Simulation summary

Calculations on CaZnSbH (R-3m) with WC yield a calculated electronic band gap of 0.43 eV. With HISS, we obtain for Y3AuZn2 (P4/mmm) a calculated electronic band gap of 0.00 eV. Calculations on Y2Zn6Mg (P-3m1) with HSE06 yield a calculated electronic band gap of 0.00 eV. Calculations on Ca2CdO3 (Immm) with OFR2 yield a calculated electronic band gap of 2.22 eV. With r2SCAN, we obtain for SrAl2C2 (P-3m1) (+2.4% biaxial strain in the (0001) plane, other dimensions held) a calculated electronic band gap of 0.71 eV. Calculations on WCo3 (I4/mmm) with PBEsol+DMFT yield a calculated electronic band gap of 0.00 eV. With r2SCAN+D4, we obtain for SrCdZn (P4/nmm) a calculated electronic band gap of 0.00 eV. Calculations on Ti3NiPd2Ge3 (Amm2) (+3% uniaxial strain along [100]) with r2SCAN+SOC yield a calculated electronic band gap of 0.00 eV. Calculations on LiCdSeI (R3m) (on the lattice of LiHgSeI) with HSE06 yield a calculated electronic band gap of 2.28 eV. With HSE06, we obtain for Rb2CdF2Br2 (I4/mmm) a calculated electronic band gap of 4.64 eV. With HISS, we obtain for BaSi2 (P4_332) a calculated electronic band gap of 0.50 eV. In experiments on BaSi2 (Pnma), the band gap is 1.24 eV (diffuse reflectance). With GW (G0W0 from PBEsol), we obtain for alpha-BeSO4 (at 1.5 GPa) a calculated electronic band gap of 10.39 eV. Calculations on HfTiTe4 (P2/m) (at 1.5 GPa) with PBEsol+DMFT yield a calculated electronic band gap of 0.00 eV. Calculations on Nb2Pt3Zn (P4/mmm) with HSE06 yield a calculated electronic band gap of 0.00 eV. Calculations on ordered In0.5Al0.5N (R-3m) with r2SCAN-L yield a calculated electronic band gap of 2.15 eV. Experiment gives In0.5Al0.5N (alloy, wurtzite, P63mc) an optical gap of 2.56 eV (film, sputtered on sapphire, degenerate n-type 10^20-10^21 cm-3, Burstein-Moss shifted). Calculations on SbNO (P32) with r2SCAN+D3(BJ) yield a calculated electronic band gap of 1.42 eV. With PBEsol, we obtain for Zr6WPt (I4/mmm) (-0.8% uniaxial strain along [110]) a calculated electronic band gap of 0.00 eV. With GW (G0W0 from PBE), we obtain for Rb2LiIrI5Br (Cm) a calculated electronic band gap of 2.89 eV. With DD-RSH-CAM, we obtain for ordered Mg0.8Cd0.2O (I4/m) (on the lattice of Mg4ZnO5) a calculated electronic band gap of 6.06 eV. With HISS, we obtain for CaCu2SiSe4 (I-42m) a calculated electronic band gap of 2.87 eV. With HSE06, we obtain for TiN (+2% biaxial strain in the (111) plane, other dimensions held) a calculated electronic band gap of 0.00 eV. As measured, unstrained TiN (rock-salt (B1), Fm-3m) has a band gap of 0 eV (a metal, no gap). Calculations on Y2ZnSi (Amm2) with HSE06 yield a calculated electronic band gap of 0.00 eV. Calculations on Pb3HgTe4 (R3m) (on the lattice of Cd3HgTe4) with r2SCAN+rVV10 yield a calculated electronic band gap of 0.00 eV. Calculations on KInO2 (P-3m1) with HSE06 yield a calculated electronic band gap of 3.75 eV.